| Compound | Symmetry | System | Theory | Calculated energy gap [eV] | experiment |
|---|---|---|---|---|---|
| monoclinic TaNbP$_2$O$_{10}$ | Pm, #6 | - | r2SCAN | 2.37 | - |
| Bi$_2$Te$_2$Se | - | 2D sheet, -0.75% biaxial strain in its plane | HSE06@PBE | 1.32 | - |
| monoclinic Y$_3$Sc$_2$Al$_3$N$_8$ | Cm, #8 | - | r2SCAN | 1.68 | - |
| tetragonal CoNiGeSi | P4mm, #99 | -1.5% biaxial strain in the (100) plane | LDA | 0.00 | - |
| tetragonal Cd$_2$TeSe | P$\bar{4}$m2, #115 | -1.5% biaxial strain in the (001) plane | revPBE | 0.52 | - |
| MgZnO2 | P3m1 | - | HSE06@PBE | 3.40 | MgZnO2 (alloy, P63mc): band gap 4.5 eV (film) |
| cubic TiSiO$_4$ | F$\bar{4}$3m, #216 | - | LDA | 4.07 | - |
| cubic BaTeO$_4$ | F$\bar{4}$3m, #216 | - | PBE0@PBE | 4.54 | - |
| PI3 | R-3 | at 2 GPa | rev-vdW-DF2 | 1.57 | - |
| monoclinic Ti$_2$PtNiSi$_2$ | P2$_1$/m, #11 | +1.12% shear strain between [100] and [010] | AM05 | 0.00 | - |
| tetragonal BaTiO$_3$ | - | at 8 GPa | GW (G0W0 from PBE) | 3.29 | BaTiO3 (tetragonal, P4mm) at ambient pressure: band gap 3.3 eV |
| orthorhombic CuSn$_2$ | Cmmm, #65 | on the lattice of CuIn2 | LDA | 0.00 | - |